Calculated properties

Within r2SCAN+rVV10, magnetoplumbite-type SrAl12O19 is found to have an atomic volume of 9 Å³ per atom.

Within HSE06, Y3CoO6 [Cmc2_1] is found to have a theoretical band gap of 3.3 eV.

SiO2 [P212121] was studied in r²SCAN, where its atomic volume equals 15 Å³ per atom. Experimentally, SiO2 (P3221) has a volume of 12.55 Å³/atom (diffraction).

TiGeO4 [Cmmm] was studied in r²SCAN, where its r2SCAN Boltzmann-transport lattice thermal conductivity κl along the best-conducting direction at 300 K equals 27.50 W/(m K) and its r2SCAN isotope effect P = (κ_pure − κ_nat)/κ_nat on the lattice thermal conductivity at 300 K equals 1.6 %.

Within r2SCAN, from the optical spectrum, BaMg11Au [C2/m] is found to have a free-carrier plasma energy of 4.19 eV.

Within HSE06, RbCaIBr2 [P4mm] is found to have a theoretical lowest direct bandgap of 5.28 eV and a theoretical electronic band gap Eg with SOC included of 4.85 eV.

A (011) slab of CaRh2Si [Pnma] was studied in r²SCAN, where its γ_surf equals 1.3 J m⁻².

Within r²SCAN, Cu2MgSiSeS3 [Cm] is found to have a bulk modulus K of 77 GPa.

Within r2SCAN+U, Li4CoMn3(PO4)4 [Pm] is found to have a min. optical phonon freq. (Γ point) of 92 1/cm.

LiRhGeO4 [Imma] was studied in Boltzmann equation in r2SCAN, where its off-diagonal fraction κOD/κL at 300 K (BTE, r2SCAN) equals 1.13 %, its κL anisotropy (max/min) at 300 K from the r²SCAN phonon BTE equals 1.06, its smallest principal value of the lattice thermal conductivity tensor at 300 K from the Boltzmann transport equation with r²SCAN equals 28.08 W/(m K), its average phonon linewidth-to-frequency ratio at 300 K from the Boltzmann transport equation with r2SCAN equals 0.79 % and its average κL (r2SCAN, 300 K) equals 29.0 W/(m K).

Within r²SCAN, KSr6 [R-3] (remark: the magnetic order is undecided) is found to have a magnetic moment of 0.0 μB/atom.

CaHf3N4 [R-3m] was studied in r²SCAN, where its heat of formation equals -1.9 eV per atom.

Within r2SCAN+rVV10, a (10-10) slab of Mg(OH)Cl [P6_3mc] is found to have an ionization energy of 7.5 eV.

Within r2SCANh, hawleyite (CdS) is found to have a heat of formation of -0.8 eV per atom. When it is measured, the formation enthalpy is -147.6 kJ/mol (powder, 298 K, oxide melt drop solution calorimetry).

Within AMSET without the carriers' screening of phonons (r2SCAN's bands fitted to HSE06's, with spin-orbit coupling), sulvanite-type Cu3VTe4 is found to have a polar optical phonon (POP) fraction of intrinsic electron scattering at 600 K of 92 %, an AMSET peak σS² along the most favourable axis divided by σS² along the least favourable axis at equal n-type doping and 600 K of 1.0, an AMSET power factor at 600 K and optimal electron doping along the most favourable axis of 55.4 μW/(cm K²), an n-type electrical conductivity from AMSET at a carrier density of 10¹⁹ cm⁻³ and T = 600 K of 37 S/cm and an electron mobility at n = 10¹⁹ cm⁻³ and 600 K (AMSET) of 23 cm²/Vs.

Cu2Ga2Te3S [C2] was studied in HSEsol, where its high-frequency dielectric constant ε∞ equals 8.95, its min. optical phonon freq. (Γ point) equals 63 1/cm and its maximum zone-center phonon frequency with LO-TO splitting equals 344 1/cm.

Within r2SCAN+rVV10, Sc2SiSe [I4_1/amd] (temperature: 300, grain: 20) is found to have a four-phonon (4ph) share of scattering among the phonons responsible for heat transport at 300 K from the Peierls–Boltzmann equation in r2SCAN of 8.8 % and a phonon MFP at 50% of cumulative κL at 300 K from the Boltzmann transport equation with r2SCAN of 34.7 nm.

Zn2PI [I-42d] (temperature: 300) was studied in PBEsol, where its PBEsol phonon thermal conductivity in the c direction at 300 K from the Boltzmann transport equation equals 1.81 W/(m K).

Within r2SCAN+rVV10, from the optical spectrum, Zr2CuSb3 [P-4m2] is found to have a free-carrier plasma energy of 3.62 eV.

Within Meep, on r2SCAN, Th7Ni3 [P63mc] is found to have a wire-grid PER at 365 nm of 27.7 dB and a transmittance of the wire-grid polariser at a wavelength of 365 nm of 69 %.

SiAs2 [Pnma] was studied in an independent-particle absorption spectrum (r2SCAN+D4, shifted to HSE06's gap), where its theoretical absorption onset offset E_onset − Eg equals 0.17 eV, its 589 nm birefringence equals 0.315 and its index of refraction at 589 nm equals 3.62.

ZnAlAsS [Pmm2] was studied in r²SCAN, where its atomic volume equals 21 Å³ per atom.

BaAs2S4 [P1] was studied in HSE06, where its theoretical lowest direct bandgap equals 2.06 eV and its theoretical electronic band gap Eg with SOC included equals 1.48 eV.

Within HSE06, Al2VO5 [Pnnm] is found to have a theoretical lowest direct bandgap of 2.82 eV.

Within r²SCAN, Sc6GeSe5 [C2/m] is found to have a heat of formation of -1.7 eV per atom.

Within HSE06, ramsdellite-type TiO2 is found to have a theoretical band gap of 4.2 eV. When TiO2 (phase not stated) is measured, the band gap is 3.0 eV (298 K).

pyrochlore FeF3 was studied in Boltzmann equation in r2SCAN+U, where its κC/(κP + κC) at T = 300 K (r2SCAN+U phonon BTE) equals 12.21 % and its average frequency-normalised phonon broadening at 300 K at the r2SCAN+U level equals 2.7 %.

A (100) slab of MgCdSn2P4 [I-4] was studied in r²SCAN, where its γ_surf equals 0.8 J m⁻².

Sr7Pd5 [C2/m] was studied in anisotropic Eliashberg theory in r2SCAN, where its anisotropic Eliashberg Tc with the r2SCAN functional (incl. SOC correction, if any) equals 0.0 K.

NbTe3 [P2_1/m] was studied in optB86b-vdW, where its theoretical band gap equals 0.0 eV.

Within r2SCAN, from the optical spectrum, Ca2VO4 [I4/mmm] is found to have a free-carrier plasma energy of 2.43 eV.

Within r²SCAN, Hg3SeS2 [Imm2] (carriers: holes, per-atom: 0.1) is found to have a superconducting critical temperature Tc at a hole concentration of 0.1 per atom in r2SCAN of 0.0 K, an anisotropic Tc at a doping of 0.1 holes per atom (r2SCAN) of 0.0 K, an EPC constant λ at a p-type doping level of 0.1 holes/atom (r2SCAN) of 0.21 and a r2SCAN ωln for hole doping of 0.1 per atom of 6.2 meV.